Formula & Space group & Case & lab value & Functional & Result \\
\hline
(001) cryolite-type Na$_{3}$ScF$_{6}$ surface & - & 12.2 Å thick film & - & HISS & calculated direct gap E$_{g}$,dir 9.258 eV \\
MgPbSnSe3 & P3m1 & (11-20) surface, 4.1 Å film & - & HISS & calculated direct gap E$_{g}$,dir 2.955 eV \\
CuCdAlTe$_{3}$ (copper cadmium aluminum telluride) & Cm & (010) face, 4.3 Å thick film & - & HSE06 hybrid DFT & calculated direct gap E$_{g}$,dir 2.619 eV \\
RbLiSe (rubidium lithium selenide) & P4/nmm & (100) face, 16.0 Å thick film & - & DFT (PBEsol) & calculated direct gap E$_{g}$,dir 2.184 eV \\
Rb2SiH5F & I4mm & (100) surface, 8.6 Å film & - & HSEsol & calculated direct gap E$_{g}$,dir 3.473 eV \\
PtTe$_{2}$ (platinum telluride) & C2/m & 2D form, layer number N = 1 & PtTe2 (1T monolayer, P-3m1): band gap 0.51 eV (monolayer, film, scanning tunneling spectroscopy) & GAM & calculated direct gap E$_{g}$,dir 0.997 eV \\
Ra2SrPo3 & P-3m1 & (10-10) surface, 17.4 Å film & - & HSE06 hybrid DFT & calculated direct gap E$_{g}$,dir 1.417 eV \\
CsAuF$_{6}$ (cesium gold fluoride) & R-3m & (11-20) face, 4.0 Å thick film & - & HSE12 & calculated direct gap E$_{g}$,dir 5.311 eV \\
(100) SrCu$_{2}$SiS$_{4}$ surface & I-42m & 12.3 Å thick film & bulk SrCu2SiS4 (P31): smallest direct gap 3.4 eV (powder, diffuse reflectance) & DFT-LDA & calculated direct gap E$_{g}$,dir 1.639 eV \\
Tl$_{2}$SeBr$_{6}$ & I4/m & - & - & GAM & calculated direct gap E$_{g}$,dir 2.129 eV \\
ordered InSe$_{0.75}$S$_{0.25}$ & Pm & - & - & r2SCAN+rVV10 & calculated direct gap E$_{g}$,dir 0.954 eV \\
(0001) trigonal BiF$_{3}$ surface & - & 3.6 Å thick film & - & HISS & calculated direct gap E$_{g}$,dir 5.743 eV \\
CsLuTe$_{2}$ (cesium lutetium telluride) & R-3m & - & - & HSE06 hybrid DFT & calculated direct gap E$_{g}$,dir 2.717 eV \\
Cd3Hg2S2Te3 & Cm & (010) surface, 8.8 Å film & - & HSE06 hybrid DFT & calculated direct gap E$_{g}$,dir 1.938 eV \\
(100) ordered AlAs$_{0.2}$Sb$_{0.8}$ surface & Imm2 & 6.4 Å thick film & - & HSE12s+SOC & calculated direct gap E$_{g}$,dir 0.650 eV \\
InGa2AlO6 & R-3 & (11-20) surface, 10.3 Å film & - & HSE03 & calculated direct gap E$_{g}$,dir 3.596 eV \\
(110) ordered GeS$_{0.5}$Te$_{0.5}$ surface & P2$_{1}$/m & 13.1 Å thick film & - & HSEsol+SOC & calculated direct gap E$_{g}$,dir 1.178 eV \\
FrRb$_{2}$TaTe$_{4}$ (francium rubidium tantalum telluride) & I-42m & - & - & HISS & calculated direct gap E$_{g}$,dir 2.323 eV; directionally averaged hole effective mass (harmonic mean) 0.900 mₑ \\
AcTlSe$_{2}$ (actinium thallium selenide) & R-3m & (11-20) face, 11.3 Å thick film & - & HSE06 hybrid DFT & calculated direct gap E$_{g}$,dir 1.939 eV \\
(110) SrScCuSeTe$_{2}$ surface & Cmcm & 4.0 Å thick film & - & HSE06 hybrid DFT & calculated direct gap E$_{g}$,dir 1.769 eV \\
K$_{2}$NiF$_{6}$ (potassium nickel fluoride) & Fm-3m & (110) face, 5.7 Å thick film & - & HSE06 hybrid DFT & calculated direct gap E$_{g}$,dir 4.813 eV \\
(11-20) GaBNP surface & P3m1 & 6.4 Å thick film & - & HSE12s+SOC & calculated direct gap E$_{g}$,dir 2.468 eV \\
InS & R-3m & sheet, 2 layers & bulk InS (β, orthorhombic): smallest direct gap 2.58 eV & r2SCAN+D3(BJ)-ATM+SOC & calculated direct gap E$_{g}$,dir 1.776 eV \\
CdHg$_{2}$Zn$_{2}$Se$_{5}$ (cadmium mercury zinc selenide) & I-4m2 & (100) face, 6.3 Å thick film & - & HISS & calculated direct gap E$_{g}$,dir 2.178 eV \\
MgGeO$_{3}$ & - & slab cut parallel to the (110) plane, around 8 Å in thickness & - & HSE06 hybrid DFT & calculated direct gap E$_{g}$,dir 3.676 eV \\
Na₂ThF₆(101̄0) surface & #150 & 20.7 Å slab & - & HISS & calculated direct gap E$_{g}$,dir 9.643 eV \\
(100) Ag$_{2}$TeI$_{4}$ surface & I4/m & 16.0 Å thick film & - & DFT (PBEsol) & calculated direct gap E$_{g}$,dir 1.049 eV \\
InGaTe$_{3}$ (indium gallium telluride) & Cc & (010) face, 19.2 Å thick film & - & HSE06 hybrid DFT & calculated direct gap E$_{g}$,dir 1.671 eV \\
CsIBr2 & R-3m & (10-10) surface, 11.1 Å film & - & r2SCAN meta-GGA & calculated direct gap E$_{g}$,dir 2.153 eV \\
Ba$_{2}$Bi$_{2}$S$_{5}$ (barium bismuth sulfide) & C2/m & - & - & r2SCAN+SOC & calculated direct gap E$_{g}$,dir 1.129 eV \\
BeAg₂SnSe₄(100) surface & #82 & 8.8 Å slab & - & r2SCAN meta-GGA & calculated direct gap E$_{g}$,dir 1.192 eV \\
AlHfNbO$_{6}$ (aluminum hafnium niobium oxide) & P4$_{2}$nm & (100) face, 9.3 Å thick film & - & rMS-RPBEl & calculated direct gap E$_{g}$,dir 2.997 eV \\